DFT results

According to PBE, β-gallium oxide has a calculated energy band gap of 2.30 eV. When Ga2O3 (C2/m) is measured, the band gap is 4.7 eV (β, approximate).
At the LDA level, a sheet of CdI2-type hafnium disulfide (N = 2 layers) shows a calculated energy band gap of 0.90 eV. Experiment gives bulk HfS2 (1T, CdI2-type, P-3m1) a band gap of 1.99 eV (300 K, optical absorption).
According to PBE0, Mg2TiSiO6 (R3) has a calculated energy band gap of 5.80 eV.
According to SCAN, a sheet of Hf$_{2}$ZrS$_{6}$ (C2/m) (1 ML) has a calculated energy band gap of 1.46 eV.
At the LDA level, NbSiC$_{2}$ (P6$_{3}$mc) shows a calculated energy band gap of 0.00 eV.
According to HSE06@PBE, cadmium germanium phosphide chalcopyrite has a calculated energy band gap of 1.61 eV. Experiment gives it a band gap of 1.72 eV.
At the revPBE+D3(BJ) level, Al$_{2}$NP(11-20) surface (P3m1) (8.7 Å thick film) shows a calculated energy band gap of 1.16 eV.
At the vdW-DF-cx level, a sheet of boron nitride (P-6m2) (N = 4 layers) shows a calculated energy band gap of 4.18 eV. Experiment gives BN (P-6m2) an optical gap of 6.15 eV (nanostructure, 1 layer, 4 K, deep-UV reflectance contrast).
According to PBE0, NaGaSSe (P3m1) has a calculated energy band gap of 2.56 eV.
According to HSE06@PBE, a sheet of BiSb3Te6 has a calculated energy band gap of 1.12 eV.
According to PBE, the (110) surface of PtCuO2 (Pmna) (6.6 Å film) has a calculated energy band gap of 0.00 eV.
According to LDA, the (010) surface of GaAlAs2 (Cm) (4.0 Å film) has a calculated energy band gap of 1.68 eV.
At the r2SCAN level, GeSiO$_{4}$(0 1 0) surface (P2$_{1}$/c) (8.7 Å thick film) shows a calculated energy band gap of 3.82 eV.
At the HSE06@PBE level, MgCdS$_{2}$(11-20) surface (R3m) (8.1 Å thick film) shows a calculated energy band gap of 3.36 eV.
At the PW91 level, tin disulfide (Pa-3) (remark: doubtful: the cells may differ in a second way, such as a distortion that only some of them made, so their differences needn't come from the stated change) shows a calculated energy band gap of 0.00 eV. Experiment gives SnS2 (P-3m1) a band gap of 2.2 eV (298 K, direct).
At the revPBE level, a (001) film of cadmium oxide (~7 Å thick, outermost Cd replaced by Cu) shows a calculated energy band gap of 0.00 eV.
According to HSE06@PBE, a sheet of MgZnCl$_{4}$ (C2/m) (1 ML) has a calculated energy band gap of 6.06 eV.
At the PBEsol0 level, zincblende SiGe (F-43m) (remark: doubtful: the step to a band edge, which was taken from another method's bands, may not hold here) shows a calculated energy band gap of 1.72 eV. Experimentally, Si0.5Ge0.5 (alloy, amorphous) has an optical gap of 1.45 eV (film, hydrogenated a-Si,Ge:H, about 50 at.% Ge, glow discharge, Tauc plot).
At the PBEsol+D3(BJ) level, a sheet of Al$_{3}$Se$_{2}$S shows a calculated energy band gap of 1.87 eV.
At the WC level, InScO$_{3}$ (R32) shows a calculated energy band gap of 2.84 eV.
According to PBEsol, In$_{5}$P$_{2}$AsSb$_{2}$ (Cm) has a calculated energy band gap of 0.00 eV.
According to r2SCAN, Ga$_{4}$SbP$_{3}$ (P-43m) has a calculated energy band gap of 0.72 eV.
At the PBEsol level, 1T-platinum diselenide (P-3m1) shows a calculated energy band gap of 0.00 eV. In the lab, PtSe2 (1T, P-3m1) shows a band gap of 0.62 eV (film, bilayer, scanning tunneling spectroscopy).
At the PW91 level, Sr2HfRuO6 (100) (I4/m, No. 87) (d_slab = 5.6 Å) (remark: doubtful: the gap is so narrow that the bands may be crossed or inverted) shows a calculated energy band gap of 0.13 eV.
According to r2SCAN, thorium digermanide (Cmmm) has a calculated energy band gap of 0.00 eV.
At the PBEsol level, MgHgO$_{2}$(11-20) surface (P3m1) (10.1 Å thick film) shows a calculated energy band gap of 0.52 eV.
At the HSE06@PBE level, the (001) surface of monoclinic GaAlO3 (C2/m) (11.1 Å film) shows a calculated energy band gap of 3.68 eV. In the lab, GaAlO3 (alloy, R-3c) shows a band gap of 6.45 eV (film, XPS energy-loss onset).
According to LDA, Ba2ZnO3 (C2/c) has a calculated energy band gap of 2.94 eV.
At the HSE06 level, rucklidgeite (PbBi$_{2}$Te$_{4}$) shows a calculated energy band gap of 0.97 eV. In experiments on it, the band gap is 0.23 eV (an indirect gap, at 17 K, by angle-resolved photoemission, on a single crystal).
According to PBE+D3, InGaAlN$_{3}$(0 0 1) surface (P2$_{1}$) (9.8 Å thick film) has a calculated energy band gap of 1.74 eV.
According to HSE06@PBE, a sheet of Zr$_{3}$Cl$_{2}$F$_{4}$ has a calculated energy band gap of 1.94 eV.
At the LDA level, tetragonal strontium hafnate (I4/mcm) shows a calculated energy band gap of 3.95 eV. In the lab, SrHfO3 (cubic perovskite, Pm-3m) shows a band gap of 6.1 eV.